Simulation summary

* chalcopyrite ZnGeP2 (I-42d): SevenNet-l3i5 (machine-learned potential) volume 21 Å³ per atom [measured: volume 20.05 Å³/atom (diffraction)]
* Au₂B₄C₄InLi (P-3m1), superlattice, 2/2 stacking: r2SCAN+rVV10 volume 11 Å³ per atom
* Co₃N (P6₃22): SCAN density of states within about 0.4 eV of the Fermi level 0.881 states/eV per atom, spin polarisation near the Fermi level -62.23 %, largest spin moment on one atom 1.250 μB
* Al₃AsP₂ (Cm): PBEsol+D3(BJ) (remark: doubtful) mean electron effective mass 0.32 electron masses